DFT results

revTPSS gives Mg2LaAs2 (P-3m1, trigonal) (biaxially strained by +4.5% in the (0001) plane, cell otherwise fixed) an average DOS within approximately ±0.2 eV of the Fermi level of 0.436 states/eV per atom.
PET-OMAD-S+D3(BJ) (machine-learned potential) gives B7N3P3As (Imm2, orthorhombic) ([001] axis strained uniaxially by +0.8%) a strain-induced change in total energy of 0.788 meV per atom and a uniaxial stress (+ tensile, − compressive) of 3.391 GPa.
GFN1-xTB (tight binding) gives MgTi2O4 spinel (Fd-3m, cubic) an average DOS within approximately ±0.4 eV of the Fermi level of 1.100 states/eV per atom.
PET-MAD-S 1.6 (machine-learned potential) gives Mo2W5 (R-3m, rhombohedral) an elastic stiffness coefficient c44 of 112.6 GPa, a ν_VRH of 0.292, a longitudinal sound speed in the polycrystalline material of 4.759 km/s, a polycrystalline transverse sound velocity of 2.581 km/s and a Debye temperature derived from elastic moduli of 340.9 K.
r2SCAN gives Li3BiSe4 (I-42m) a volume of 25.9 Å³ per atom.
r2SCAN predicts that MgSnO2 (Pmmn, orthorhombic) has a reciprocal of the direction-averaged inverse hole effective mass of 0.757 m_e.
M06-HF predicts that CaPtO3 (P6322, hexagonal) has a theoretical band gap E_g of 10.89 eV.
r2SCAN gives Re2GaC (P-6m2, hexagonal) an average DOS within approximately ±0.2 eV of the Fermi level of 0.665 states/eV per atom, a mean carrier speed at the Fermi energy of 4.373 10⁵ m/s and a relative energy vs. the P63/mmc polymorph of -166.1 meV per atom.
PBEsol+DMFT predicts that Mo2ReS3Se3 (Cm, monoclinic) has a highest long-lived on-site d-electron moment in the paramagnetic (PM) phase of 0.125 μ_B, a max. instantaneous d moment of 1.739 μ_B and a m*/m_band of 1.041.
WC predicts that PbSnO3 (lead metastannate) (P4/mbm, tetragonal) has a theoretical band gap E_g of 1.44 eV. Experiment gives PbSnO3 (Fd-3m) a band gap of 2.8 eV (powder, UV-vis diffuse reflectance).
MACE-MPA-0 (machine-learned potential) gives VNi7 (P-6m2, hexagonal) a lowest Γ-point phonon frequency excluding acoustic modes (imaginary reported as negative) of 108.0 cm-1.
HSE06+D3 predicts that Al2ClBr5 (Pm) has a theoretical smallest valence-to-conduction band gap at the same k-point of 5.454 eV.